In experiments on Mg3Sb2 (P-3m1), the formation enthalpy is -0.6219 eV/atom (hexagonal, 298 K). At the vdW-DF-cx level, trigonal magnesium antimonide (Mg3Sb2) (space group P-3m1) shows a ΔHf of -0.40 eV per atom.
At the r2SCAN+D4 level, CsYHgSe3 (space group Cmcm) shows a ΔHf of -1.45 eV per atom.
In experiments on MgAl2O4 (Fd-3m), the formation enthalpy is -2299.9 kJ/mol, or -3.4053 eV/atom (298 K). At the GGA-PBE level, MgAl2O4 spinel shows a ΔHf of -2.95 eV per atom.
According to r2SCAN0, orthorhombic barium bismuth indium sulfide (Ba2BiInS5) (space group Cmc2_1) has a ΔHf of -1.55 eV per atom.
In experiments on CaZrO3 (Pnma), the formation enthalpy is -1776 kJ/mol (powder, 298.15 K, hydrofluoric acid solution calorimetry). At the HSEsol level, cubic CaZrO3 (space group Pm-3m) shows a ΔHf of -3.32 eV per atom.
Experiment gives SrB4O7 (Pmn21) a formation enthalpy of -3332.6 kJ/mol (orthorhombic, 298 K). According to HSE06, orthorhombic SrB4O7 (space group Pmn2_1) has a ΔHf of -2.73 eV per atom.
As measured, LiBO2 (P21/c) has a formation enthalpy of -1019.2 kJ/mol (298.15 K). At the B3LYP level, monoclinic LiBO2 (space group P2_1/c) shows a ΔHf of -2.65 eV per atom.
At the GGA-PBE level, EuCdGeS4 (space group Ama2) shows a ΔHf of -0.96 eV per atom.